DFT results

1. rhombohedral MgAsSe$_3$ (space group #148): MACE-MPA-0+D3(BJ) (machine-learned potential) heat of formation -0.53 eV per atom
2. monoclinic Pb$_3$SnTe$_4$ (space group #12): DFT (r2SCAN) ρ 7.581 g cm⁻³, ⟨d$_{NN}$⟩ 3.222 Å, unit-cell parameter a 15.23 Å, cell length b 4.591 Å, length of lattice vector c 7.956 Å, lattice parameter β (conventional cell) 100.1 deg
3. monoclinic HfTi$_4$Mn (space group #12), -3.6% (001) biaxial strain: DFT-PBEsol atomic volume 15.4 Å3/atom
4. monoclinic Cs$_6$B$_2$S$_5$O (space group #6): MACE-MPA-0 (machine-learned potential) atomic volume 49.1 Å3/atom
5. tetragonal MgCd$_4$Te$_5$ (space group #119): r2SCAN+D4 (remark: doubtful: it includes the strain energy of another functional's geometry) heat of formation -0.64 eV per atom
6. CuAu-type copper indium sulfide: hybrid DFT (HSE06) theoretical energy gap 1.16 eV; vs lab value: CuInS2 (I-42d): band gap = 1.39 eV (powder, diffuse reflectance)
7. MgScAg2 (space group Fm-3m): DFT-PBEsol heat of formation -0.30 eV per atom
8. orthorhombic V$_5$Co (space group #65): DFT (LDA) electronic DOS in a window of about ±0.2 eV centered on the Fermi energy 1.033 states/eV per atom